crystal	symmetry	system	measured	method	remark	formation enthalpy [eV per atom]
cubic SnCuLi$_{2}$	F$\bar{4}$3m, cubic	-	-	PET-OMat-S (machine-learned potential)	-	-0.34
trigonal GaIn$_{2}$As$_{3}$	P3m1, trigonal	-	-	PBE+D4	-	-0.18
TiMn3Ag2O8	Cmc21	-	-	PBE+U	-	-1.83
hexagonal Sn$_{6}$Mn$_{6}$Mg	P6/mmm, hexagonal	-	-	RPBE	doubtful: it includes the strain energy of another functional's geometry	0.04
rhombohedral ZrRu$_{2}$CaO$_{6}$	R32, rhombohedral	-	-	MACE-MPA-0 (machine-learned potential)	-	-1.99
GaB12C2	R-3m	-	-	DFT (PBEsol)	-	0.02
VSeTe	-	free-standing 2D crystal	-	r2SCAN meta-GGA	doubtful: it includes the strain energy of another functional's geometry	-0.62
antiperovskite InSc$_{3}$C	Pm$\bar{3}$m, cubic	-	-	DFT (PBEsol)	-	-0.73
trigonal InCuAg$_{2}$	P3m1, trigonal	-	-	DFT (PBE)	doubtful: it includes the strain energy of another functional's geometry	0.15
trigonal LuLaO$_{3}$	P3m1, trigonal	-	-	r2SCAN meta-GGA	doubtful: it includes the strain energy of another functional's geometry	-3.74
tetragonal WTa	I4$_{1}$/amd, tetragonal	-	-	DFT (PBE)	-	-0.06
CuCoPtNi	Pmmm	-	-	DFT-LDA	-	0.02
monoclinic AlInTe$_{3}$	Cm, monoclinic	-	-	optB88-vdW	doubtful: it includes the strain energy of another functional's geometry	-0.30
cubic AlPdZn$_{2}$	F$\bar{4}$3m, cubic	-	-	vdW-DF	-	-0.35
antifluorite Mg2Sn	Fm-3m	-	formation enthalpy = -74 kJ/mol (fluorite type, from Mg and grey Sn)	vdW-DF2	-	-0.15
cubic BiRh$_{2}$	Fm$\bar{3}$m, cubic	-	-	DFT-LDA	-	0.15
orthorhombic Nb$_{3}$TaP$_{4}$	Imm2, orthorhombic	-	-	DFT (PBEsol)	-	-1.07
K2PtF4	I4/mmm	-	-	WC	doubtful: it includes the strain energy of another functional's geometry	-1.89
tetragonal AlMnMo	I4mm, tetragonal	-	-	PET-OMat-S (machine-learned potential)	-	-0.22
rhombohedral V$_{2}$CO	R$\bar{3}$m, rhombohedral	-	-	r2SCAN meta-GGA	doubtful: it includes the strain energy of another functional's geometry	-1.32
HfTiO4	P21/m	-	HfTiO4 (orthorhombic alpha-PbO2 type, disordered, Pbcn): formation enthalpy = -2034 kJ/mol, or -3.513 eV/atom (powder, 298 K, oxide-melt solution calorimetry with tabulated oxide enthalpies)	DFT (PBE)	-	-3.27
trigonal SnZnPb$_{4}$Te$_{6}$	P$\bar{3}$m1, trigonal	-	-	r2SCAN+SOC	doubtful: it includes the strain energy of another functional's geometry	-0.33
orthorhombic Ti$_{2}$MoHfO$_{8}$	Cmm2, orthorhombic	-	-	DFT (PBEsol)	-	-2.92
rhombohedral SnHfPb$_{2}$O$_{6}$	R3m, rhombohedral	-	-	DFT (PBEsol)	-	-2.13
ilmenite TiCdO$_{3}$	-	-	formation enthalpy = -1231 kJ/mol (298 K, Barin's thermochemical tables)	r2SCAN meta-GGA	doubtful: it includes the strain energy of another functional's geometry	-2.57
SnMg$_{2}$Se$_{6}$Te	-	free-standing 2D crystal	-	PW91	-	-0.47
cubic AuLa	Pm$\bar{3}$m, cubic	-	-	DFT-LDA	-	-0.73
rhombohedral LuYO$_{3}$	R32, rhombohedral	-	-	MACE-MPA-0+D3(BJ) (machine-learned potential)	-	-3.83
TeMo3O12	Pm	-	-	rVV10	-	-1.70
hexagonal K$_{6}$CTe	P$\bar{6}$m2, hexagonal	-	-	DFT (PBE)	doubtful: it includes the strain energy of another functional's geometry	0.27
ScBN2	P-6m2	-	-	optB86b-vdW	-	-0.06
Ta3NbCr2N6	Pm	spins ferromagnetic	-	r2SCAN meta-GGA	doubtful: it includes the strain energy of another functional's geometry	-0.95